First-principles data

## Be3 Hg1 S2 Se2 (Pmm2, orthorhombic)
PBEsol results
CBM effective mass: 0.25 m_e

## Ge1 I2 La1 Y1 (R3m, rhombohedral), (0001) in-plane biaxial strain of +3%
HSE06 results
theoretical band gap: 0.88 eV

## ordered In0.5Al0.5N (P-6m2, hexagonal)
PBEsol results
theoretical band gap: 0.69 eV
observed: In0.5Al0.5N (alloy, wurtzite, P63mc): optical gap = 2.56 eV (film, sputtered on sapphire, degenerate n-type 10^20-10^21 cm-3, Burstein-Moss shifted)

## Pb8 S6 Se1 Te1 (R-3m, rhombohedral)
WC results
remark: doubtful
mh* (harmonic average over directions): 0.117 m_e

## TaSbO5 (P2/m), -1.2% biaxial strain in the (001) plane
PBEsol results
first-shell Sb bond distance (max.): 2.037 Å
(001) out-of-plane strain: 0.692 %

## NaGaSi2O6 clinopyroxene, +1.5% strain applied along the [100] axis
PET-OMAD-S (machine-learned potential) results
atomic volume: 10.7 Å3/atom
observed: unstrained NaGaSi2O6 (C2/c): volume = 10.41 Å³/atom (190 K, diffraction)

## ordered Mg0.5Zn0.5O (R-3m, rhombohedral), -1.5% strain applied along the [0001] axis
r2SCAN results
remark: without LO-TO splitting
top zone-centre optical mode: 563 cm-1

## MgAg2Al intermetallic (Fm-3m, cubic)
PET-OMAD-S (machine-learned potential) results
atomic volume: 16.6 Å3/atom

## 1T-HfS2
PBE+D3(BJ) results
frequency of the lowest Γ-point optical mode (negative values denote imaginary frequencies): 156.7 cm-1

## InAlPSb (P-4m2), -1% uniaxial strain along [100]
PBEsol results
energy relative to the unstrained structure: 0.720 meV per atom
axial stress under uniaxial loading (tensile positive): -0.845 GPa

## Ta2NbN3 (P-62m), -1% biaxial strain in the (0001) plane
PBEsol results
electronic density of states near the Fermi level (within about 0.4 eV): 0.076 states/eV per atom
energy relative to the unstrained structure: 5.510 meV per atom
average in-plane normal stress (+ tensile, − compressive): -8.446 GPa

## La2Mn2O3Se2 (I4/mmm), -3% uniaxial strain along [100], other dimensions held
PBEsol results
highest spin moment of any atom: 3.510 μB
energy relative to the unstrained structure: 8.815 meV per atom
axial stress under uniaxial loading (tensile positive): -5.507 GPa
observed: unstrained La2Mn2O3Se2 (tetragonal layered, I4/mmm): ordered moment = 4.5 μB (for Mn, neutron powder diffraction)

## ordered W0.5Mo0.5Se2 (Pmma, orthorhombic), (001) in-plane biaxial strain of +0.5%
PBE+D3(BJ) results
frequency of the lowest Γ-point optical mode (negative values denote imaginary frequencies): 26.54 cm-1

## cobalt nickel silicide (CoNi3Si2) (P21/m, monoclinic), (001) in-plane biaxial strain of +3.6%
PBEsol results
remark: doubtful
energy relative to the unstrained structure: 26.29 meV per atom

## zirconium titanium niobium nitride (ZrTi3Nb2N6) (P4/mmm, tetragonal), under uniaxial strain of +4.5% in the [100] direction, other dimensions fixed
LDA results
theoretical band gap: 0.00 eV

## scandium indium gallium oxide (ScInGa2O6) (R3, rhombohedral)
PBEsol results
cell parameter a: 5.192 Å
lattice parameter c: 14.04 Å
theoretical density: 6.008 g/cm³
average nearest-neighbor distance: 1.977 Å

## SrMnPt intermetallic (Imma, orthorhombic)
PBE results
remark: not the ground state
electronic density of states near the Fermi level (within about 0.2 eV): 0.763 states/eV per atom
spin polarisation of the electronic states near the Fermi level: -44.36 %
highest spin moment of any atom: 3.538 μB

## L12 FePd3
PBE results
electronic DOS g(EF): 0.654 states/eV per atom
Fermi velocity averaged over the Fermi surface: 3.274 10⁵ m/s
spin polarisation of the electronic states near the Fermi level: -44.46 %
highest spin moment of any atom: 3.621 μB
observed: ordered moment = 2.73 μB (AuCu3 type, for Fe, literature value, atomic order possibly incomplete)

## Al3NPSb (P3m1)
WC results
remark: doubtful: it includes the strain energy of another functional's geometry
formation energy from the elements: -0.29 eV/atom

## Cd3 Mg3 S4 Se2 (Cm, monoclinic), applied [010]–[001] shear of +1.12%
PBEsol results
theoretical band gap: 0.51 eV

## indium gallium aluminum phosphide (InGa2AlP4) (Cm, monoclinic), applied [010]–[001] shear of +1.5%
PBEsol results
average nearest-neighbor distance: 2.376 Å
shortest Al nearest-neighbour distance: 2.340 Å
first-shell Al bond distance (max.): 2.411 Å

## As1 Ga1 In1 Sb1 (P3m1, trigonal), (0001) in-plane biaxial strain of +0.75%
PBE results
(0001) out-of-plane strain: -0.368 %

## Nb1 S3 Se1 W1 (P3m1, trigonal)
r²SCAN+rVV10 results
electronic density of states near the Fermi level (within about 0.2 eV): 0.437 states/eV per atom

## wurtzite ZnS (P63mc)
PBE results
atomic volume: 20.2 Å3/atom
observed: volume = 19.81 Å³/atom (diffraction)

## C15 SrRh2
PET-OMat-S (machine-learned potential) results
frequency of the lowest Γ-point optical mode (negative values denote imaginary frequencies): 66.53 cm-1

## Al2O3 (R3m)
PBEsol results
cell parameter a: 3.013 Å
lattice parameter c: 17.29 Å
theoretical density: 3.737 g/cm³
average nearest-neighbor distance: 1.865 Å
shortest Al nearest-neighbour distance: 1.740 Å
first-shell Al bond distance (max.): 1.989 Å
observed: Al2O3 (phase not stated): density = 3.99 g/cm³ (298 K, hexagonal)

## tin selenide (SnSe2) (Pa-3, cubic)
r²SCAN+rVV10 results
remark: doubtful: it includes the strain energy of another functional's geometry
energy difference ΔE with respect to the octahedral 1T phase: 238.1 meV per atom

## Fe2CoPdNi4 intermetallic (Pmmm, orthorhombic)
EAM (force field) results
atomic volume: 11.7 Å3/atom

## ordered Ge0.5Si0.5O2 (Pmn21, orthorhombic), applied [001]–[100] shear of +1.5%
HSE06@PBE results
theoretical lowest direct bandgap: 4.873 eV

## Ba3TaPb2O9 (P4/mmm)
r2SCAN results
atomic volume: 15.7 Å3/atom

## Mg2Sn2STe3 (Pmmm)
SevenNet-l3i5 (machine-learned potential) results
atomic volume: 27.5 Å3/atom

## sodium silver chloride (NaAgCl2) (P4/mmm, tetragonal)
PBEsol+SOC results
CBM effective mass: 0.30 m_e